Calculated properties

formula & space group & method & result & observed \\
\hline
LiCdI$_{3}$ & #12 & vdW-DF3-opt1 & calculated min. direct gap 2.440 eV & - \\
InGa$_{3}$Al$_{4}$N$_{2}$P$_{6}$ & #8 & r²SCAN & a-axis lattice constant 25.50 Å; b 3.734 Å; c 6.516 Å; mass density 3.574 g cm⁻³; average nearest-neighbor distance ⟨d$_{NN}$⟩ 2.241 Å; conventional unit cell angle β 104.7 degrees & - \\
B2 cobalt aluminide & - & GGA-PBEsol & mass density 6.344 g cm⁻³; average nearest-neighbor distance ⟨d$_{NN}$⟩ 2.444 Å; a-axis lattice constant 2.823 Å; closest interatomic contact involving cobalt 2.444 Å & density = 6.04 g/cm³ (cubic, theoretical density), a = 2.86 Å \\
Pt$_{4}$AuCu$_{5}$ & #123 & PET-OMat-S (machine-learned potential) & enthalpy of formation -0.1 eV atom⁻¹ & - \\